cubic K3Sb [Fm-3m], at 2 GPa; LDA; a: 7.935 Å; ρ: 3.178 g/cc; average distance from each atom to its closest neighbor: 3.436 Å; distance from antimony to the closest atom in its first coordination shell: 3.436 Å; maximum distance from Sb to its first-shell neighbors: 3.436 Å; relative change in volume ΔV/V<sub>0</sub>: -9.059 %; vs experiment: K3Sb (Fm-3m) at ambient pressure: a = 8.49 Å; K3Sb (cubic, Fm-3m) at ambient pressure: density = 2.59 g/cm³ (X-ray density)
chalcopyrite CuInSe<sub>2</sub>, uniaxially strained by +2.25% along [110]; PBE; avg. transverse strain ε<sub>T</sub>: -0.705 %
Mn<sub>6</sub>Ni<sub>8</sub>Au<sub>8</sub>Si<sub>7</sub> [Fm-3m, cubic]; PBE; net magnetization: 0.84 Bohr magnetons per atom
TiNiGe<sub>2</sub> [Pmn2<sub>1</sub>, orthorhombic], uniaxially strained by -1.5% along [100]; PBE; average volume per atom: 15.0 Å³ per atom
Ag5PdSn2 [Pmm2]; LDA; average volume per atom: 17.1 Å³ per atom
orthorhombic Ba2Sr2MoRuO8 [Amm2, orthorhombic], biaxially strained by +2% in the (001) plane, cell otherwise fixed; PBE; ΔE vs. the undeformed cell: 11.17 meV/atom; avg. in-plane stress (+ = tension): 5.678 GPa
HfZr<sub>2</sub>NbO<sub>8</sub> [Pmm2, orthorhombic], biaxial ε<sub>∥</sub> = +2%, (001) plane; PBEsol (remark: doubtful); D(E) averaged from about 0.4 eV below to about 0.4 eV above E<sub>F</sub>: 0.249 states/eV per atom
CaFe<sub>2</sub>S<sub>4</sub> [I4<sub>1</sub>/amd, tetragonal]; PBEsol; net magnetization: 0.00 Bohr magnetons per atom
AlN [F-43m, cubic]; B3PW91; calculated minimum vertical band gap: 5.904 eV; vs experiment: AlN (F-43m): smallest direct gap = 5.93 eV (film, spectroscopic ellipsometry)
Be<sub>2</sub>Zn<sub>3</sub>S<sub>4</sub>Se [R3m, rhombohedral]; PBE0; calculated minimum vertical band gap: 4.724 eV
MnIr<sub>3</sub> [Cmcm, orthorhombic], biaxial ε<sub>∥</sub> = -1%, (001) plane; PBEsol; D(E) averaged from about 0.4 eV below to about 0.4 eV above E<sub>F</sub>: 0.958 states/eV per atom; largest on-site spin moment: 1.937 μ_B; ΔE vs. the undeformed cell: 5.947 meV/atom; avg. in-plane stress (+ = tension): -7.080 GPa
AuCuSn<sub>8</sub> [C222, orthorhombic], uniaxially strained by -1% along [100]; optB88-vdW; ΔE vs. the undeformed cell: 0.428 meV/atom; uniaxial stress (+ tensile, − compressive): -0.570 GPa